Simulation summary

* NaCl-type gallium mononitride: DFT-r2SCAN cell volume per atom 9 Å3/atom [expt.: GaN (P63mc): volume 11.52 Å³/atom (diffraction)]
* rhombohedral ordered CoSe0.75S1.25 (space group R3): DFT-r2SCAN formation energy -0.3 eV atom⁻¹
* tetragonal AgCu7(110) surface (space group P4/mmm), thickness t = 5.5 Å: DFT-r2SCAN E_surf 1.5 J m⁻²
* orthorhombic InCrO3 (space group Pnma): vdW-DF2 (remark: not the ground state) largest atomic spin magnetic moment 2.760 μ_B [expt.: ordered moment 2.5 μB (for Cr, at 1.5 K, by neutron diffraction, on a polycrystal)]
* Cs3RbHg2Sn2 (space group Pm), Sr substituting for Rb, 1 in 4: DFT-HSE06 calculated widest gap in the density of states around E_F 0.461 eV, calculated energy gap between occupied and unoccupied states 0.000 eV
* CoZnSn, film with its surfaces parallel to the (100) planes, ca. 10 Å thick, in the ordered crystal's own setting, outermost Co sites occupied by Mn: DFT-HSE06 (remark: doubtful: the cells may be in different spin or electronic states, so their differences needn't come from the stated change) DOS near E_F (about ±0.2 eV) 0.244 states/eV per atom
* NdB3O6 (space group C2/c): DFT-PBEsol largest atomic spin magnetic moment 2.894 μ_B
* MnIr2Co (space group P4/mmm), Fe substituting for Mn, 1 in 8: DFT-r2SCAN (remark: doubtful) largest atomic spin magnetic moment 3.479 μ_B
* orthorhombic Ca2GeP2(100) surface (space group Cmc21), thickness t = 3.8 Å: DFT-PBEsol valence band maximum below the vacuum level 2.8 eV
* AcAt3 (space group P63/m), (0001) surface, 9.8 Å film: SCAN+rVV10 calculated smallest valence-to-conduction band gap at the same k-point 3.118 eV
* monoclinic Hf3TiBr10I2 (space group Cm): rVV10 DOS near E_F (about ±0.4 eV) 0.282 states/eV per atom, spin polarisation of the electronic states near the Fermi level 44.15 %, largest atomic spin magnetic moment 0.843 μ_B
* orthorhombic InAl4P4As(100) surface (space group Imm2), thickness t = 7.9 Å: r2SCAN+D4 E_vac − E_CBM 4.2 eV
* orthorhombic Ba5P4 (space group Cmce), potassium replacing barium (14-fold site), 1 out of 20: r2SCAN+D4 substitution energy E_sub 1.5 eV
* triclinic MgGa2Se2Te2 (space group P1): TASK calculated VBM–CBM gap 2.8 eV
* monoclinic zinc diarsenide(001) surface, thickness t = 11.7 Å: PBEsol+U (remark: doubtful: it includes the strain energy of another functional's geometry) E_surf 0.6 J m⁻²
* orthorhombic Zr3GeO8 (space group Fmm2), bromine replacing oxygen (4-fold site), 1 out of 16: rSCAN total spin magnetic moment of the cell 1 μ_B, largest atomic spin magnetic moment 0.308 μ_B